How well do first-principles methods describe C4H7ONICl (P-1)?

Volume. Calculations give 11.67 Å³/atom with r2SCAN+rVV10. Measurements give 12.05 Å³/atom (110 K, diffraction).